Simulation summary

Ba2TbNbO6 (#87); HSE06 hybrid DFT (remark: 4f levels left out); calculated band gap 4.7 eV
NaInTe2 (#140); DFT (PBEsol); calculated band gap 0.5 eV
2H-AlN, using the r²SCAN-relaxed structure; HSE06 hybrid DFT; calculated band gap 5.6 eV; vs experimental value: band gap 6.1 eV (direct)
K2Au2SnS4 (#2), r2SCAN+rVV10 optimized structure; HSE06 hybrid DFT; calculated band gap 2.7 eV; vs experimental value: band gap 2.78 eV
orthorhombic LaGaO3, using the r²SCAN-relaxed structure; G0W0 from PBE; calculated band gap 5.4 eV; vs experimental value: band gap 4.4 eV
SmScO3 (Pnma), on the r2SCAN structure; HISS (remark: 4f levels left out); calculated band gap 7.2 eV; vs experimental value: SmScO3 (Pnma): optical gap 5.55 eV (from extrapolating the direct absorption edge, at an unstated temperature, by spectroscopic ellipsometry, on a film)
rock-salt AgBr (#225); HSE06 hybrid DFT; calculated band gap 2.0 eV; vs experimental value: band gap 2.68 eV (0 K, indirect)
Be3Al2Si6O18 beryl; r²SCAN0; calculated band gap 8.4 eV; vs experimental value: band gap 8.9 eV (single crystal, 300 K, estimate from VUV reflection and luminescence excitation spectra)
Bi4GeTe7 (#164), r2SCAN+rVV10 optimized structure; HISS; calculated band gap 1.1 eV; vs experimental value: band gap 0.17 eV (layered, alternating Bi2Te3 quintuple and GeBi2Te4 septuple layers, PbBi4Te7 type, single crystal, 23 K, ARPES)
CuSCN (#61); MS2; calculated band gap 2.5 eV; vs experimental value: CuSCN (phase not stated): band gap 3.6 eV
calciotantite (CaTa4O11); HSE06, corrected for spin-orbit coupling; calculated band gap 5.0 eV; vs experimental value: band gap 4.4 eV (powder)
Cs2AgF4 (#64); HSE06+D3; calculated band gap 2.5 eV; vs experimental value: Cs2AgF4 (phase not stated): optical gap 2.2 eV (charge-transfer absorption, optical absorption)
K2Sn2S5 (#15), r2SCAN+rVV10 optimized structure; QSGW; calculated band gap 3.3 eV; vs experimental value: band gap 2.36 eV (monoclinic)
SiI4 (Pa-3); SCAN; calculated band gap 3.2 eV
rock-salt EuTe (#225); HSE06+D3; calculated band gap 0.7 eV; vs experimental value: optical gap 2.0 eV (NaCl structure, 300 K, absorption edge, optical absorption)
BaZnOS (#63), using the r²SCAN-relaxed structure; DD-RSH-CAM with spin-orbit coupling; calculated band gap 4.2 eV; vs experimental value: band gap 3.9 eV (powder, diffuse reflectance)
Tl3TaS4 (#217), r2SCAN+rVV10 optimized structure; r²SCANh; calculated band gap 3.4 eV; vs experimental value: band gap 2.6 eV
double perovskite Ba2ZnWO6, using the r²SCAN-relaxed structure; evGW0; calculated band gap 5.0 eV
chalcopyrite AgGaSe2; B3LYP; calculated band gap 1.4 eV; vs experimental value: band gap 1.8 eV (powder, optical band gap)
DyVO4 (#141); HSE06 hybrid DFT (remark: 4f levels left out); calculated band gap 4.6 eV; vs experimental value: band gap 3.65 eV (powder, diffuse reflectance)
NaCl-type YbTe, r2SCAN+rVV10 optimized structure; HLE17; calculated band gap 1.3 eV; vs experimental value: optical gap 1.8 eV (optical absorption)
CsSc(SeO3)2 (#62); B3LYP (remark: it relaxed far from the starting structure); calculated band gap 6.2 eV; vs experimental value: optical gap 5.2 eV (298 K, UV-vis diffuse reflectance)
hexagonal Pr2O3, using the r²SCAN-relaxed structure; LC-ωPBE (remark: 4f levels left out); calculated band gap 10.6 eV; vs experimental value: band gap 3.9 eV (single crystal, optical absorption edge)
alpha-BiFeO3; r²SCAN0; calculated band gap 4.9 eV